Simulation summary

orthorhombic mercuric bromoiodide (Cmc21, #36) / HSE / calculated bandgap: 2.96 eV [measured: HgIBr (alloy, Cmc21): band gap 2.7 eV (approximate absorption edge from UV-vis diffuse reflectance)]
monoclinic Gd(OH)2Cl (P21/m, #11) / HSE / calculated bandgap: 6.37 eV
cubic Mg6HfO8 (Fm-3m, #225) / an optimally tuned hybrid with spin-orbit coupling / calculated bandgap: 7.54 eV
CaCu2S2 (P-3m1) / HSE / calculated bandgap: 2.48 eV
orthorhombic CdAlSbTe (Pmn21, #31) / HSE / calculated bandgap: 1.83 eV
monoclinic Sn5Se7 (P21/m, #11) / r²SCAN / calculated bandgap: 0.72 eV
hexagonal InGaTeSe (P-6m2, #187) / HSE / calculated bandgap: 1.08 eV
Mg2InSbO6 (R3) / r²SCAN / calculated bandgap: 3.08 eV
tetragonal CaGeN (P4/nmm, #129) / r2SCAN+rVV10 / calculated bandgap: 0.00 eV
monoclinic Cu16Si8PoSe16S7 (Pm, #6) / r2SCANh / calculated bandgap: 1.67 eV
monoclinic Lu7YTa8O32 (C2, #5) / r2SCANh / calculated bandgap: 5.55 eV
rhombohedral Ba2Hf7O16 (R-3, #148) / G0W0 with spin-orbit coupling / calculated bandgap: 6.11 eV
tetragonal Ba2MgGe2O7 (P-421m, #113) / r2SCAN+rVV10 / calculated bandgap: 4.36 eV
rhombohedral HgIn4As4Se (R3m, #160), start: HSE06 / GW (G0W0@HSE06) / calculated bandgap: 0.49 eV
MgSn2O5 (Cmcm) / DD-r2SCANH with spin-orbit coupling / calculated bandgap: 5.01 eV
triclinic LiAg7Ge4Se4S8 (P1, #1) / r2SCANh / calculated bandgap: 1.72 eV
Pr3ErO6 (R-3) / HSE (remark: 4f levels left out) / calculated bandgap: 5.44 eV
triclinic Ga2SeS5 (P1, #1) / G0W0 with spin-orbit coupling / calculated bandgap: 2.23 eV
triclinic MgCoAs2O7 (P1, #1) / r2SCAN+U / calculated bandgap: 3.31 eV
Sr15Ge17O48 (I4mm), no spin / r2SCANh / calculated bandgap: 1.82 eV
rhombohedral Pt11ZrS24 (R-3, #148) / HSE / calculated bandgap: 1.23 eV
tetragonal SrPdIn6 (P4/mmm, #123) / r²SCAN / calculated bandgap: 0.00 eV
chalcopyrite ZnGeP2 (I-42d) / DD-RSH-CAM with spin-orbit coupling / calculated bandgap: 1.88 eV [measured: band gap 2.2 eV (chalcopyrite, 0 K, direct)]
chalcopyrite cadmium germanium diarsenide (I-42d, #122) / HSE06+D3 / calculated bandgap: 0.71 eV [measured: band gap 0.57 eV]